Compound; Symmetry; System; Theory; Remark; Result; measured
TeO3; R-3c; -0.8% uniaxial strain along [0001]; DFT-r2SCAN; -; electron effective mass m* 0.53 m_e; -
CaAuGa₃; I4mm, tetragonal; -; DFT-PBEsol; -; "mean density of states in a window of roughly ±0.2 eV centred on EF 0.349 states/eV per atom; Voigt–Reuss–Hill shear modulus 25.35 GPa; aggregate Young's modulus Y (VRH) 67.90 GPa; elastic constant C11 101.0 GPa; elastic constant C12 32.98 GPa; elastic constant C13 70.93 GPa"; -
L10 CoNi; P4/mmm; started as Cmmm; r²SCAN+SOC; -; "mean density of states in a window of roughly ±0.2 eV centred on EF 0.719 states/eV per atom; maximum local spin moment 1.914 μB; largest orbital moment magnitude on any atom 0.073 μB"; CoNi (Fm-3m): ordered moment = 1.8 μB (for Co, neutron diffraction)
C₆H₈Cl₂N₂Ni; P2/c, monoclinic; -; r²SCAN+rVV10; -; electron effective mass m* 2.18 m_e; -
C40 tantalum disilicide; P6₄22, hexagonal; +2% strain applied along the [112̄0] axis; DFT-HSE06; -; calculated band-gap energy 0.00 eV; unstrained TaSi2 (P6422): band gap = 0 eV (a metal, no gap)
Hf3TaSn2; P-3m1; -; DFT-r2SCAN; -; bulk elastic modulus 135 GPa; -
Ba₂IrZnO₆; Fm3̄m, cubic; -; WC; -; "mean density of states in a window of roughly ±0.2 eV centred on EF 0.453 states/eV per atom; near-EF spin polarization 25.26 %; maximum local spin moment 1.170 μB"; -
Sr2Fe3O5; Immm; -; BEEF-vdW; doubtful: it includes the strain energy of another functional's geometry; formation energy -1.74 eV/atom; -
BiNi₈CuSn₂; P3m1, trigonal; -; DFT (LDA); doubtful: it includes the strain energy of another functional's geometry; formation energy 0.06 eV/atom; -
YInCu₂Te₄; P2/m, monoclinic; -; DFT-PBEsol; -; atomic volume 26.8 Å3/atom; -
trichromium dicarbide (Cr₃C₂); P4/mbm, tetragonal; at the lattice parameters of Cr₃B₂; DFT-PBEsol; -; "average nearest-neighbour interatomic distance 2.091 Å; avg. 1NN shell distance (C site) 2.088 Å"; -
rock-salt scandium(III) nitride; -; (001) biaxial strain, ε = +1%; DFT-r2SCAN; -; "D_calc 4.207 g cm⁻³; average nearest-neighbour interatomic distance 2.243 Å; shortest center-to-vertex distance in the N coordination polyhedron 2.243 Å; longest N–neighbour distance in the first coordination sphere 2.278 Å; ε⊥ (normal to the (001) plane) -0.521 %"; unstrained ScN (B1, Fm-3m): density = 4.21 g/cm³
LiMgIr₄Sn₄; Pmm2, orthorhombic; (001) biaxial strain, ε = -1.5%; DFT-r2SCAN; -; "unit cell dimension a 4.270 Å; lattice parameter b 4.354 Å; length of lattice vector c 9.841 Å; D_calc 11.57 g cm⁻³; average nearest-neighbour interatomic distance 2.664 Å; shortest center-to-vertex distance in the Mg coordination polyhedron 2.741 Å"; -
Hf₃WO₈; P4̄m2, tetragonal; -; optB88-vdW; doubtful: it includes the strain energy of another functional's geometry; formation energy -3.29 eV/atom; -
Zr3Ga4; Immm; -; DFT (LDA); doubtful: it includes the strain energy of another functional's geometry; formation energy -0.63 eV/atom; -
C₇H₉NO₆S; P1̄, triclinic; at a pressure of 1 GPa; rVV10; without LO-TO splitting; ω_max(Γ) 3141 cm^-1; -